Within r²SCAN+rVV10, ZnGaPO in P2_1 (no spin) is found to have a mean atomic volume of 16 Å³/atom.

LiCl in F-43m was studied in r²SCAN+rVV10, where its mean atomic volume equals 20 Å³/atom. When LiCl (Fm-3m) is measured, the volume is 17.00 Å³/atom (diffraction).

Al3Si4Sb3 in P3 was studied in r²SCAN+rVV10, where its mean atomic volume equals 25 Å³/atom.

Within DFT (r2SCAN), LaCo6Si6 in C2/m is found to have a mean atomic volume of 13 Å³/atom.

Within hybrid DFT (HSE06), NiFe2O4 in I2_12_12_1 is found to have a mean atomic volume of 10 Å³/atom.

Within DFT (r2SCAN), Bi2CrSbS6 in P2_1/m is found to have a mean atomic volume of 23 Å³/atom.

SrCa2BiN3 in I-42m was studied in DFT (r2SCAN), where its mean atomic volume equals 19 Å³/atom.

Sr5PtC2S2 in Cm was studied in DFT (r2SCAN), where its mean atomic volume equals 28 Å³/atom.

Mg3Ga2O4 in R-3m (no spin) was studied in DFT (r2SCAN), where its mean atomic volume equals 11 Å³/atom.

Within DFT (r2SCAN), ZrMo2N4 in Pca21 (no spin) is found to have a mean atomic volume of 11 Å³/atom.

Within r²SCAN+rVV10, HgWI6 in P4_2/mcm is found to have a mean atomic volume of 45 Å³/atom.

Within r²SCAN+rVV10, HgV2O6 in Pbcn is found to have a mean atomic volume of 11 Å³/atom. In the lab, HgV2O6 (Pbca) shows a volume of 11.69 Å³/atom (293 K, diffraction).

Within r²SCAN+rVV10, AgInSn2As4 in I-4 is found to have a mean atomic volume of 28 Å³/atom.

GdTaB4 in P6/mmm was studied in DFT (r2SCAN), where its mean atomic volume equals 10 Å³/atom.

Zn2ZrO4 in Pmn21 was studied in DFT (r2SCAN), where its mean atomic volume equals 12 Å³/atom.

Within DFT (r2SCAN), Ag3InHfO5 in P4mm is found to have a mean atomic volume of 14 Å³/atom.